Calculated properties

formula & symmetry & system & functional & result & experimental value \\
\hline
hexagonal close-packed Zr & - & (10$\bar{1}$0) biaxial strain, ε = -3% & PW91+SOC & D(E) averaged from about 0.2 eV below to about 0.2 eV above E$_F$ 1.118 states/eV per atom & - \\
Au-Ag-Cu compound Au$_2$AgCu & Fm$\bar{3}$m & keeping the Pt$_2$AgCu lattice & DFT (PBE) & D(E) averaged from about 0.2 eV below to about 0.2 eV above E$_F$ 0.268 states/eV per atom; ⟨v$_F$⟩ 12.91 10⁵ m/s & - \\
Au & - & - & r2SCAN meta-GGA & D(E) averaged from about 0.2 eV below to about 0.2 eV above E$_F$ 0.271 states/eV per atom; ⟨v$_F$⟩ 14.22 10⁵ m/s; Voigt–Reuss–Hill shear modulus 18.83 GPa; polycrystalline Young's modulus (Hill) 54.29 GPa; elastic stiffness constant C$_{11}$ 170.8 GPa; elastic stiffness constant C$_{12}$ 148.4 GPa & shear modulus = 27 GPa, Young's modulus = 74.5 GPa (polycrystal, cast), C11 = 186 GPa (fcc), C12 = 157 GPa (fcc, single crystal, 298 K) \\
tungsten nitride (WN) & P6$_3$mc & - & DFT-LDA & D(E) averaged from about 0.2 eV below to about 0.2 eV above E$_F$ 0.661 states/eV per atom; ⟨v$_F$⟩ 4.032 10⁵ m/s & - \\